## RhNb (P2/m)
HISS results
average DOS within approximately ±0.2 eV of the Fermi level: 0.721 states/eV per atom

## WNbC (P4/nmm)
optB86b-vdW results
average DOS within approximately ±0.2 eV of the Fermi level: 0.496 states/eV per atom

## CuLuGe (P6₃/mmc)
vdW-DF-cx results
average DOS within approximately ±0.2 eV of the Fermi level: 0.305 states/eV per atom

## Zn₂AgV (P4/mmm)
PBEsol results
average DOS within approximately ±0.2 eV of the Fermi level: 0.574 states/eV per atom
average band velocity magnitude at EF: 4.144 10⁵ m/s
Voigt–Reuss–Hill shear modulus: 49.90 GPa
Young's modulus (Voigt–Reuss–Hill average): 133.4 GPa
C11: 234.9 GPa
C12: 64.59 GPa

## Ta4AlSi (I422)
LDA results
average DOS within approximately ±0.2 eV of the Fermi level: 0.617 states/eV per atom

## LuTe (P4/nmm)
r²SCAN+SOC results
average DOS within approximately ±0.2 eV of the Fermi level: 0.504 states/eV per atom
average band velocity magnitude at EF: 4.874 10⁵ m/s

## NbWSiC3 (P3m1)
r²SCAN+rVV10 results
average DOS within approximately ±0.2 eV of the Fermi level: 0.397 states/eV per atom

## Ru₂VZr (Fm3̄m)
SCAN results
average DOS within approximately ±0.2 eV of the Fermi level: 1.002 states/eV per atom
average band velocity magnitude at EF: 2.608 10⁵ m/s

## Al₄Ga₂PdLa (P4/mmm)
mBEEF results
average DOS within approximately ±0.2 eV of the Fermi level: 0.234 states/eV per atom

## PdHf₂Sb₃ (P4̄m2)
r²SCAN+SOC results
average DOS within approximately ±0.2 eV of the Fermi level: 0.456 states/eV per atom

## ScTa5 (P-62m)
LDA results
average DOS within approximately ±0.2 eV of the Fermi level: 1.256 states/eV per atom

## PtY (Pm3̄m)
PBEsol results
average DOS within approximately ±0.2 eV of the Fermi level: 0.533 states/eV per atom
average band velocity magnitude at EF: 8.214 10⁵ m/s
Drude ħω_p (rms average over x, y and z): 6.953 eV
mean ρ0 × λ over crystal directions: 8.705 10⁻¹⁶ Ω m²

## Au₄HfSc (P4/mmm)
PBEsol results
average DOS within approximately ±0.2 eV of the Fermi level: 0.275 states/eV per atom
Voigt–Reuss–Hill shear modulus: 64.02 GPa
Young's modulus (Voigt–Reuss–Hill average): 169.3 GPa
C11: 196.9 GPa
C12: 151.7 GPa
C13: 109.8 GPa

## GaCu₃Ba₂ (Pmm2)
r²SCAN+SOC results
average DOS within approximately ±0.2 eV of the Fermi level: 0.635 states/eV per atom

## Mo2Ru (Cmme), on the lattice of Mo2Ag
HSE06 results
average DOS within approximately ±0.2 eV of the Fermi level: 0.812 states/eV per atom

## Al₃Ir₂La (P6/mmm)
BLYP results
average DOS within approximately ±0.2 eV of the Fermi level: 0.596 states/eV per atom

## ScTlTe3 (Cmc21)
r²SCAN+rVV10 results
average DOS within approximately ±0.2 eV of the Fermi level: 0.068 states/eV per atom

## Hf3VSi4 (Pmmm), on the lattice of Ti3VSi4
MN15-L results
average DOS within approximately ±0.2 eV of the Fermi level: 0.423 states/eV per atom

## Sc2S (P63mc)
r²SCAN+D3(BJ)-ATM results
average DOS within approximately ±0.2 eV of the Fermi level: 0.899 states/eV per atom

## WVS₃Se (P3m1)
rVV10 results
average DOS within approximately ±0.2 eV of the Fermi level: 0.222 states/eV per atom
spin polarization near the Fermi level: -56.61 %
Voigt–Reuss–Hill shear modulus: 30.70 GPa
Young's modulus (Voigt–Reuss–Hill average): 77.29 GPa
C11: 184.8 GPa
C12: 51.24 GPa

## ThCr2Si2-type Co₂LaP₂, at 6 GPa
HSE06 results
average DOS within approximately ±0.2 eV of the Fermi level: 0.408 states/eV per atom
spin polarization near the Fermi level: 12.73 %
highest spin magnetic moment among all atomic sites: 0.888 μB
lab value: Co2LaP2 (I4/mmm): ordered moment 0.44 μB (for Co, by neutron diffraction, on a polycrystal)

## Pb₂Ag₂Ba (I4/mmm)
optB86b-vdW results
average DOS within approximately ±0.2 eV of the Fermi level: 0.383 states/eV per atom

## Sn₂TiSe₆ (C2/m), -3.6% uniaxial strain along [010]
r²SCAN+D3(BJ) results
average DOS within approximately ±0.2 eV of the Fermi level: 0.182 states/eV per atom
E_strained − E_unstrained: 11.12 meV atom⁻¹
σ (uniaxial, tension positive): -3.602 GPa

## Al₆Ga₂Mn (P6̄2m)
LAK results
remark: doubtful
average DOS within approximately ±0.2 eV of the Fermi level: 0.293 states/eV per atom

## TaWCN (Pmn21)
r2SCAN results
average DOS within approximately ±0.2 eV of the Fermi level: 0.236 states/eV per atom

## AgAu₅ (Cmmm), -0.5% uniaxial strain along [010]
HSE06 results
average DOS within approximately ±0.2 eV of the Fermi level: 0.227 states/eV per atom

## AgCuZr (I4mm)
mBEEF results
average DOS within approximately ±0.2 eV of the Fermi level: 0.496 states/eV per atom
average band velocity magnitude at EF: 2.666 10⁵ m/s

## Zn₂CuHf₃ (P4/mmm)
PBEsol+SOC results
average DOS within approximately ±0.2 eV of the Fermi level: 0.916 states/eV per atom

## Pd₂LaMg₂ (I4/mmm)
r2SCAN results
average DOS within approximately ±0.2 eV of the Fermi level: 0.446 states/eV per atom
Drude ħω_p (rms average over x, y and z): 4.840 eV
Drude ħω_p (ab-plane component): 4.777 eV
c-axis Drude plasma frequency: 4.963 eV
mean ρ0 × λ over crystal directions: 14.28 10⁻¹⁶ Ω m²
(ρλ)_ab: 14.60 10⁻¹⁶ Ω m²

## NiPtY₂ (P4/mmm)
PBEsol results
average DOS within approximately ±0.2 eV of the Fermi level: 0.638 states/eV per atom
Voigt–Reuss–Hill shear modulus: 40.25 GPa
Young's modulus (Voigt–Reuss–Hill average): 107.2 GPa
C11: 165.6 GPa
C12: 73.65 GPa
C13: 78.87 GPa

## ScHfO2 (P63/mmc)
r2SCAN results
average DOS within approximately ±0.2 eV of the Fermi level: 0.417 states/eV per atom

## PtMo (Pmma), +0.5% uniaxial strain along [001]
OFR2 results
average DOS within approximately ±0.2 eV of the Fermi level: 0.702 states/eV per atom
average band velocity magnitude at EF: 3.822 10⁵ m/s
E_strained − E_unstrained: 0.400 meV atom⁻¹
σ (uniaxial, tension positive): 2.075 GPa